crystal, symmetry, system, experiment, functional, remark, result
TiCrC2, R-3m, "(11-20) surface, 4.4 Å film", -, r2SCAN, doubtful: it includes the strain energy of another functional's geometry, E_surf 3.07 J/m²
Cd₂HgS₂Se(112̄0) slab, P3m1, 4.3 Å film, -, PBE, -, ionisation energy 5.79 eV
InGa₃Te₄, P3m1, "lead substitutional on gallium (site 1 of 3), 1 in 12", -, PET-OMat-S+D3(BJ) (machine-learned potential), -, energy of substitution 0.93 eV
ScSnGeSbSe₂S₃, P3m1, -, -, HSE06, -, computed band gap 0.91 eV
HgLi₃(110) slab, Fm3̄m, 6.9 Å film, -, PET-OMAD-S (machine-learned potential), -, E_surf 0.59 J/m²
HfTiS4, P2/m, "sheet, 1 layer", -, PBE+D3(BJ), -, ionisation energy 6.01 eV
rock-salt LuSe, Fm-3m, "(110) surface, 8.0 Å film", -, PET-OMat-S (machine-learned potential), -, E_surf 0.60 J/m²
InGaAl4As6, P2, "Sb substituting for As (next to 4 Al), 1 in 12", -, LDA, doubtful: it includes the strain energy of another functional's geometry, energy of substitution 0.78 eV
α-alane (aluminum hydride), -, "(112̄0)-oriented surface, 9.0 Å film", "bulk AlH3 (R-3c): optical gap 3.72 eV (powder, UV-vis diffuse reflectance absorption edge)", HSE06@PBE, "doubtful: the step to a band edge, which was taken from another method's bands, may not hold here", computed band gap 3.02 eV
InAlO₃, R32, -, -, PBE, -, heat of formation -2.18 eV/atom
CsCl-type RuZr(110) slab, -, 6.9 Å film, -, PBEsol, -, mean nearest-neighbor separation 2.739 Å; film thickness measured between the outermost atomic centers 4.606 Å; minimum nearest-neighbour distance 2.677 Å
NbMo₂, P3̄m1, -, -, r2SCAN, doubtful, average vF 7.646 10⁵ m/s
VSe2, P-3m1, "sheet, 3 layers", "VSe2 (P-3m1): work function 5 eV (film, 1 layer, 300 K, synchrotron photoemission)", r2SCAN+rVV10, -, work function Φ 5.21 eV
TaNbN₂(112̄0) slab, P6̄m2, 5.9 Å film, -, PBEsol, -, mean nearest-neighbor separation 2.059 Å; film thickness measured between the outermost atomic centers 4.363 Å; minimum nearest-neighbour distance 1.995 Å
RuRh(112̄0) slab, R3̄m, 8.0 Å film, -, PBE, doubtful: it includes the strain energy of another functional's geometry, E_surf 2.67 J/m²
MnSe (manganese selenide), P3̄m1, "neutral selenium vacancy, 36-atom cell", -, PBEsol, -, total magnetization of the cell 0.000 μ_B; largest atomic spin magnetic moment 4.016 μ_B